[SCAN] orthorhombic As2O5: volume = 12.2 Å³/atom [observed: volume = 12.07 Å³/atom (diffraction)]
[HSE06+D3] rock-salt LaSe in Fm-3m: volume = 26.7 Å³/atom [observed: volume = 27.60 Å³/atom (diffraction)]
[r2SCAN+D4] Ag5IO6 in R-3c, #167: volume = 13.4 Å³/atom [observed: volume = 13.63 Å³/atom (diffraction)]
[r2SCANh] CsBi4Te6 in C2/m: volume = 38.1 Å³/atom [observed: volume = 36.49 Å³/atom (293 K, diffraction)]
[RPBE] Zn2Te3O8 in C2/c (remark: it relaxed far from the starting structure): volume = 19.4 Å³/atom [observed: volume = 14.82 Å³/atom (diffraction)]
[optB86b-vdW] α-V2O5: volume = 12.7 Å³/atom [observed: volume = 12.91 Å³/atom (diffraction)]
[LAK] buetschliite (K2Ca(CO3)2): volume = 13.6 Å³/atom [observed: volume = 13.76 Å³/atom (diffraction)]
[DFT (PBE)] NaYbP2S6 in P-1, #2: volume = 23.4 Å³/atom
[DFT (PBE)] antifluorite Mg2Sn in Fm-3m, #225: volume = 26.4 Å³/atom [observed: volume = 25.73 Å³/atom (diffraction)]
[r2SCANh] rutile MgF2: volume = 10.8 Å³/atom [observed: volume = 10.88 Å³/atom (diffraction)]
[DFT (PBE)] layered perovskite Sr2TiO4: volume = 13.9 Å³/atom [observed: volume = 13.58 Å³/atom (diffraction)]
[revPBE+D3] HoNiSb in F-43m, #216: volume = 20.1 Å³/atom [observed: volume = 20.46 Å³/atom (diffraction)]
[DFT (PBE)] InSb2Se4Br in C2/m, #12: volume = 29.6 Å³/atom [observed: volume = 27.35 Å³/atom (293 K, diffraction)]
[MS2] La2Zr2O7 in Fd-3m, #227: volume = 14.2 Å³/atom [observed: volume = 14.35 Å³/atom (diffraction)]
[HSEsol] mixed-valence perovskite CsAuI3: volume = 40.7 Å³/atom [observed: volume = 41.49 Å³/atom (297 K, diffraction)]
[BLYP] orthorhombic EuF3: volume = 14.4 Å³/atom [observed: volume = 12.74 Å³/atom (diffraction)]